PBE run on D022 NbAl3 in #139, +1.5% [110]/[001] shear strain finished: D(E) averaged from about 0.2 eV below to about 0.2 eV above E_F = 0.135 states/eV per atom, strain energy per atom = 1.154 meV per atom, shear stress τ = 1.540 GPa
PBEsol run on MnNbPSb in #156, at p = 2 GPa finished: a = 3.320 angstrom, length of lattice vector c = 6.751 angstrom, mass density = 7.746 g/cm3, mean distance to the closest neighbouring atom = 2.427 angstrom, mean Nb-site bond distance (CN = 3) = 2.499 angstrom
PBE run on Li2BiAsCl12 in #2 finished: mass density = 2.881 g/cm3, mean distance to the closest neighbouring atom = 2.440 angstrom, a = 6.478 angstrom, b-axis length = 6.833 angstrom, length of lattice vector c = 11.25 angstrom, average distance from the Cl site to the atoms in its nearest-neighbour shell = 2.475 angstrom
PBE run on α′-Ag3In finished: min. optical phonon freq. at Γ (imag. as negative) = 85.10 cm^-1
PBEsol run on hafnium niobium nitride (HfNbN2) in #5 finished: D(E) averaged from about 0.4 eV below to about 0.4 eV above E_F = 0.341 states/eV per atom
PBE run on indium yttrium aluminum nitride (In2Y3Al3N8) in #8 finished: mean Y-site bond distance (CN = 4) = 2.215 angstrom
r²SCAN+rVV10 run on BN in #187, initial space group P-6m2 finished: stiffness matrix element C33 = 42.39 GPa, stiffness matrix element C44 = 6.70 GPa, Voigt-Reuss-Hill Poisson ratio ν_VRH = 0.221 [lab value: BN (cubic, F-43m): Poisson's ratio = 0.15]
PBE run on Mn-Fe-Co-Ni compound MnFeCo2Ni4 in #115 finished: magnetic moment = 1.44 Bohr magnetons per atom
AM05 run on GeSe, sheet, -1.5% biaxial strain in its plane finished: ionisation energy = 4.25 eV
Stillinger-Weber (force field) run on ordered HgS0.5Se0.5 in #156, uniaxial strain ε = -1% along [0001] finished: min. optical phonon freq. at Γ (imag. as negative) = 49.90 cm^-1
r2SCAN run on In6Ga2Te7S in Amm2, -1% uniaxial strain along [100] finished: a = 6.851 angstrom, b-axis length = 12.05 angstrom, length of lattice vector c = 12.08 angstrom, mass density = 5.841 g/cm3, mean distance to the closest neighbouring atom = 2.826 angstrom, shortest S–neighbor distance in the first coordination shell = 2.494 angstrom
PBE+D3(BJ) run on Mg2Cd2ZnHgTe6 in #5 finished: m_e* = 0.07 m_0
PBE0@PBE run on ordered Sn0.25Si0.75O2 in #1, constrained to the Si3GeO8 lattice finished: computed direct band gap = 6.566 eV
PBE run on yttrium lutetium oxide (YLuO3) in #156, (0001) plane strained biaxially by +3% finished: a = 3.747 angstrom, length of lattice vector c = 5.673 angstrom, mass density = 7.510 g/cm3, mean distance to the closest neighbouring atom = 2.295 angstrom, shortest Lu–neighbor distance in the first coordination shell = 2.219 angstrom, d_max from Lu to its first coordination shell = 2.222 angstrom
PBEsol run on barium strontium titanium oxide (BaSrTi2O6) in #44 finished: a = 5.589 angstrom, b-axis length = 7.854 angstrom, length of lattice vector c = 5.603 angstrom, mass density = 5.626 g/cm3, mean distance to the closest neighbouring atom = 2.063 angstrom, shortest Ti–neighbor distance in the first coordination shell = 1.881 angstrom
PET-MAD-S 1.6+D3(BJ) (machine-learned potential) run on Sb2O3 in #43 finished: V/N = 19.7 Å³/atom [lab value: Sb2O3 (Fd-3m): volume = 17.17 Å³/atom (diffraction)]
PBE run on Ca5Ni2Sb in I4/mcm finished: V/N = 27.1 Å³/atom
MACE-MPA-0 (machine-learned potential) run on GeHf3O8 in P2/m finished: V/N = 12.0 Å³/atom
PBE run on ordered In0.5Ga1.5O3 in #8, uniaxial strain ε = -3% along [001] finished: V/N = 11.7 Å³/atom
GFN1-xTB (tight binding) run on W3MoS8 in P-6m2 finished: V/N = 17.1 Å³/atom
GFN1-xTB (tight binding) run on W2S3Se in P3m1, +3% uniaxial strain along [11-20], other dimensions held finished: direction-averaged hole mass m_h (harmonic mean) = 0.678 m_0, strain energy per atom = 8.997 meV per atom, uniaxial stress (+ tensile, − compressive) = 5.279 GPa
rev-vdW-DF2 run on ordered GeS0.125Se0.875 in #8 finished: shortest S–neighbor distance in the first coordination shell = 2.447 angstrom, d_max from S to its first coordination shell = 2.483 angstrom
PBE run on Mn-Zn compound MnZn in #221 finished: V/N = 13.5 Å³/atom [lab value: volume = 14.47 Å³/atom (diffraction)]
PBEsol run on strontium platinum arsenide (SrPt2As2) in #129 finished: V/N = 19.6 Å³/atom
HSE06@PBE run on Mg6Zn2Te7Se in #44, ε_biax = -2.25% in the (001) plane, all other strains zero finished: computed direct band gap = 0.998 eV
GLLB-SC run on LiNbO3-type LiTaO3, (0001) plane strained biaxially by +1% finished: computed band gap = 6.23 eV [lab value: unstrained LiTaO3 (R3c): band gap = 4.8 eV (powder, UV-vis diffuse reflectance)]
PBE run on niobium vanadium molybdenum sulfide (NbV2MoS6) in #146 finished: magnetic moment = 0.07 Bohr magnetons per atom
r2SCAN run on double perovskite Ba2CoMoO6 finished: V/N = 13.1 Å³/atom [lab value: volume = 13.22 Å³/atom (diffraction)]
WC run on strontium chromium nitride (Sr2CrN3) in #2 finished: computed direct band gap = 0.770 eV
PBE run on ScGa2Al3N6 in P3m1 finished: V/N = 11.7 Å³/atom
PBEsol run on ordered Ga0.5Al0.5P in #156 finished: static dielectric constant = 11.5
MACE-MPA-0 (machine-learned potential) run on strontium titanium oxide (SrTiO3) in #99 finished: ΔE relative to Amm2 = 0.36 meV per atom